Computed values

Q: What does evGW0@r2SCAN give for Mg₃HgZnS₅ in R3m?
A: The calculated band gap is 2.54 eV.

Task: estimate the DFT-HSE06 result for MgMnMo₂O₈ in P2 (-0.5% biaxial strain parallel to (010)).
Answer: volume 11.1 Å³/atom

Task: estimate the DFT-HSE06 result for ScPd₂Sb in Fm3̄m (remark: doubtful: the cell is unstable against strain in DFT).
Answer: elastic constant C11 120.5 GPa, elastic constant C12 139.0 GPa and elastic constant C44 63.71 GPa

Q: What does DFT-r2SCAN give for Pb₃HgSSe₃ in Pm?
A: The onset of strong absorption (10 per μm) is 1.879 eV, the reflectance at 589 nm is 36.17 %, the refractive index at 589 nm is 3.843, the extinction coefficient at 589 nm is 0.792, the refractive index at 193 nm is 1.317 and the extinction coefficient at 193 nm is 1.558.

Q: What does PET-OMAD-S (machine-learned potential) give for IrPt in I4₁/amd?
A: The volume is 14.5 Å³/atom.

Q: What does rev-vdW-DF2 give for Ge₃S₄Te₂ in P3̄m1?
A: The formation energy is -0.18 eV/atom.

Task: estimate the rSCAN result for Co4Ni3Pd in P-6m2.
Answer: density of states within about 0.2 eV of the Fermi level 0.918 states/eV per atom, spin polarisation near the Fermi level -71.90 % and largest spin moment on one atom 1.942 μB

Task: estimate the DFT-PBEsol result for CaTiF₅ in C2/c.
Answer: volume 14.8 Å³/atom
When it is measured, the volume is 14.94 Å³/atom (293 K, diffraction).

Q: What does PET-OMat-S (machine-learned potential) give for Zr₄NiPtGe₂Si₂ in Cm?
A: The volume is 17.1 Å³/atom.

Task: estimate the MACE-MPA-0 (machine-learned potential) result for Ag₄Sn₃Se₈ in R3̄m (-1.6% biaxial strain parallel to (112̄0)).
Answer: energy relative to the unstrained cell -1.646 meV/atom and mean in-plane stress, positive in tension -1.047 GPa

Q: What does PBEsol+SOC give for SrCdYTaO₆ in F4̄3m?
A: The electron effective mass is 0.80 m_e.

Task: estimate the PET-MAD-S 1.6 (machine-learned potential) result for Ba₂SnIn in Cm (-1.5% strain applied along the [100] axis).
Answer: energy relative to the unstrained cell 0.989 meV/atom and uniaxial stress, positive in tension -0.473 GPa